Simulation summary

compound	space group	system	functional	result	expt.
ordered Ga0.5Al0.5As	#115	-	HSE03	calculated smallest valence-to-conduction band gap at the same k-point 1.825 eV	-
CoCdCsH6	#149	at a pressure of 6 GPa	HSE	calculated smallest valence-to-conduction band gap at the same k-point 4.227 eV; hole effective mass (harmonic mean over directions) 0.673 m0	-
rhombohedral LaGaO3	R-3c	at 3 GPa	WC	calculated smallest valence-to-conduction band gap at the same k-point 3.936 eV	LaGaO3 (Pnma) at ambient pressure: band gap 4.4 eV
1T-platinum disulfide	#164	+3% (10-10) biaxial strain, out-of-plane dimension fixed	HSE06+D3	calculated smallest valence-to-conduction band gap at the same k-point 1.676 eV; hole effective mass (harmonic mean over directions) 0.624 m0; ΔE vs. the undeformed cell 13.43 meV per atom; half-trace of the in-plane stress tensor (compression negative) 3.761 GPa	-
Ca2HfTiO6	I4/m	at 6 GPa	HSE	calculated smallest valence-to-conduction band gap at the same k-point 4.688 eV	-
HfTi7O16	P1	+2% uniaxial strain along [001], other dimensions held	HSE	calculated smallest valence-to-conduction band gap at the same k-point 3.941 eV	-
SnGa2ZnO6	#146	uniaxially strained by +3% along [11-20]	HSE	calculated smallest valence-to-conduction band gap at the same k-point 3.634 eV; ΔE vs. the undeformed cell 6.822 meV per atom; σ (uniaxial, tension positive) 7.125 GPa	-
h-gallium telluride	-	at a pressure of 2 GPa	HSE06+D3(BJ)	calculated smallest valence-to-conduction band gap at the same k-point 1.521 eV	GaTe (P63/mmc): smallest direct gap 1.45 eV (film, optical transmission)
ferroelectric LiTaO3	R3c	+2% uniaxial strain along [1-100], other dimensions held	r²SCAN0	calculated smallest valence-to-conduction band gap at the same k-point 6.323 eV	unstrained LiTaO3 (R3c): smallest direct gap 4.9 eV (298 K)
sodium bismuth titanate	#12	-	HSE	calculated smallest valence-to-conduction band gap at the same k-point 4.224 eV; Voigt–Reuss–Hill shear modulus 40.98 GPa; E_VRH 104.2 GPa; ΔE (vs. C2/c phase) 19.14 meV per atom; Voigt-Reuss-Hill Poisson ratio ν_VRH 0.271; isotropic aggregate VP 5.330 km/s	Na0.5Bi0.5TiO3 (alloy, R3c): optical gap 3.03 eV (ceramic, direct-gap Tauc extrapolation, UV-visible Tauc plot)
ordered RbAlSe1.5S0.5	#1	-	DD-RSH-CAM	calculated smallest valence-to-conduction band gap at the same k-point 4.784 eV	-
CSe2	Pa-3	-	evGW0@r²SCAN	calculated smallest valence-to-conduction band gap at the same k-point 4.798 eV	-
LiO2Br	Cmcm	-	DD-RSH-CAM	calculated smallest valence-to-conduction band gap at the same k-point 5.561 eV	-
C4H4TlI3N2	#2	uniaxially strained by -1.5% along [010]	r²SCAN+D3(BJ)+SOC	calculated smallest valence-to-conduction band gap at the same k-point 2.057 eV	-
C4H8N3O4As	P1	-	DSH	calculated smallest valence-to-conduction band gap at the same k-point 6.626 eV	-
AuRbCs4O2S	#123	-	TASK	calculated smallest valence-to-conduction band gap at the same k-point 3.046 eV	-